Simulation summary

compound, symmetry, case, method, remark, result, measured
trigonal Bi₂GaInO₆, P3̄m1, -, DFT-PBEsol, -, V/N 14.8 Å³ per atom, -
cubic Fe₃KMn₄O₁₂, Im3̄, -, PBE+U, -, lattice constant a 7.476 angstrom, -
wurtzite MgS, P6₃mc, -, DFT-r2SCAN, -, V/N 22.7 Å³ per atom, MgS (Fm-3m): volume 17.61 Å³/atom (diffraction)
rhombohedral ordered AlSb₀.₅As₀.₅, R3m, "-2.4% equibiaxial strain in (0001), other strain components zero", PET-OMat-S (machine-learned potential), without LO-TO splitting, highest phonon wavenumber at q = 0 (without LO–TO splitting) 365 cm^-1, -
monoclinic InN₄ScY₂, C2/m, "+2.4% uniaxial deformation along [001], cell otherwise fixed", PET-MAD-S 1.6+D3(BJ) (machine-learned potential), -, strain energy 7.332 meV per atom; applied uniaxial stress (σ > 0 for tension) 7.303 GPa, -
monoclinic ordered MoS₁.₂₅Se₀.₇₅, Pm, "(001) biaxial strain, ε = +0.8%", PBE+D3(BJ), -, calculated bandgap energy 0.68 eV, -
rhombohedral C₃Zn₄, R3̄m, -, DFT (LDA), -, D(E) averaged from about 0.2 eV below to about 0.2 eV above EF 0.610 states/eV per atom, -
trigonal HfS₄Sn, P3̄m1, [112̄0] axis strained uniaxially by +0.5%, HSE06@PBE, -, calculated minimum direct band gap 2.542 eV, -
rhombohedral BiFeLa₂O₆, R3̄, -, rSCAN, -, magnetic moment 0.50 μB per atom, -
NiAl7, C2/m, -, DFT-PBEsol, -, lattice constant a 17.91 angstrom; b 2.822 angstrom; lattice parameter c 4.769 angstrom; ρ 3.421 g cm⁻³; ⟨dNN⟩ 2.665 angstrom; angle β between the conventional lattice vectors a and c 94.37 °, -
MgCdF4, Cmmm, +1% biaxial strain in the (001) plane, HSE06@PBE, -, calculated bandgap energy 6.28 eV, -
YTlBr4, Cmmm, -, DFT-PBEsol, -, lattice constant a 10.21 angstrom; b 10.46 angstrom; lattice parameter c 4.224 angstrom; ρ 4.513 g cm⁻³; ⟨dNN⟩ 2.832 angstrom; shortest Br nearest-neighbour distance 2.719 angstrom, -
cubic CaF₂, Fm3̄m, "(001) biaxial strain, ε = -1%", PBE+D3, -, calculated minimum direct band gap 7.410 eV, unstrained CaF2 (Fm-3m): smallest direct gap 12.1 eV (far-UV reflectance)
Ti3Se2Te4, P3m1, -, r²SCAN+rVV10, -, D(E) averaged from about 0.2 eV below to about 0.2 eV above EF 0.379 states/eV per atom, -
Ge8S3Se3Te2, Pm, -, HSE06@PBE, -, calculated bandgap energy 0.66 eV, -
tetragonal O₆PbSr₂Ti, I4/m, -, DFT-PBEsol, -, lowest q = 0 optical phonon frequency ν_opt (minus sign if imaginary) -75.54 cm^-1; mean high-frequency relative permittivity 5.818; orientationally averaged refractive index in the long-wavelength limit 2.412, -
Mg3ZnO4, C2/m, +0.5% biaxial strain in the (001) plane, PET-OMat-S (machine-learned potential), -, lowest q = 0 optical phonon frequency ν_opt (minus sign if imaginary) 139.0 cm^-1, -
rhombohedral LiS₂Sb, R3̄m, in the unit cell of LiSbSe₂, PBE+D3, without LO-TO splitting, highest phonon wavenumber at q = 0 (without LO–TO splitting) 258 cm^-1, -
tetragonal Al₂CuRh, P4/mmm, -, DFT-PBE, -, c13 130.9 GPa; c33 185.1 GPa; c44 100.5 GPa; Drude plasma energy ħω_p averaged over directions 5.983 eV; in-plane Drude plasma frequency 5.455 eV; ωp ∥ c 6.920 eV, -
rhombohedral Hg₃Mg₅S₄Se₄, R3m, "+3% equibiaxial strain in (0001), other strain components zero", PET-OMAD-S (machine-learned potential), -, strain energy 15.75 meV per atom; average in-plane stress (tensile positive) 3.125 GPa, -
Sc8P3I3, C2/m, -, DFT-r2SCAN, -, D(E) averaged from about 0.4 eV below to about 0.4 eV above EF 0.702 states/eV per atom, -
hexagonal AsFePt, P6̄2m, "(0001) biaxial strain, ε = -3.6%", DFT-PBE, -, magnetic moment 0.87 μB per atom, -
monoclinic As₃In₇Sb₄, Cm, -, DFT-r2SCAN, -, V/N 32.2 Å³ per atom, -
Sc4Te2Se, R-3m, -, DFT-PBE, -, D(E) averaged from about 0.2 eV below to about 0.2 eV above EF 0.987 states/eV per atom, -